According to MACE-MPA-0 (machine-learned potential), the molybdenum cobalt sulfide Mo2CoS4 (No. 12) has a cell volume per atom of 15 Å³/atom. Experiment gives it a volume of 15.82 Å³/atom (diffraction).
According to HSE06@PBE, the (11-20) surface of HfSiC2 (P3m1) (8.2 Å film) has a VBM depth below vacuum of 4.0 eV.
At the r2SCAN level, a neutral scandium-on-cadmium antisite in cadmium scandium oxide CdSc2O4 (No. 227) (28-atom cell) (remark: doubtful) shows a net magnetic moment of the simulation cell (spin only) of 0.182 Bohr magnetons and a maximum site-projected spin moment of 0.026 Bohr magnetons.
According to r2SCAN, a two-dimensional (2D) nanosheet of Hf2S2Se4Zr has a mean 2D Young's modulus of 74.52 N/m.
According to LDA, MoAl5 (P6322) has an electronic DOS in a window of about ±0.4 eV centered on the Fermi energy of 0.196 states/eV per atom.
According to PBE, La2BiO2 (I4/mmm) has a cell volume per atom of 24 Å³/atom.
According to PBEsol, a thin (110)-oriented layer of Al-Cu compound Al2Cu (about 8 Å thick) has a computed energy gap of 0.0 eV.
According to PBE, tin at the gallium position (site 1 of 2) in indium gallium aluminum arsenide InGa2Al2As5 (No. 8) (1 in 6) has a computed largest energy gap near the Fermi level of 0.244 eV and a computed electronic gap between occupied and empty levels of 0.000 eV.
At the AM05 level, a (11-20)-oriented surface of indium copper antimonide InCu2Sb (No. 187) (6.3 Å film) shows an electron work function of 4.4 eV.
At the rSCAN level, B substituting for C in V2CN (P4/mmm) (25% B) shows an electronic DOS in a window of about ±0.4 eV centered on the Fermi energy of 0.575 states/eV per atom.
According to WC, a (100)-oriented surface of silver indium selenide AgInSe2 (No. 129) (7.9 Å film) has an electron affinity (EA) of 4.5 eV.
At the PBEsol level, a (010)-oriented surface of magnesium cadmium telluride MgCd2Te3 (No. 44) (13.7 Å film) shows a computed minimum vertical band gap of 1.588 eV.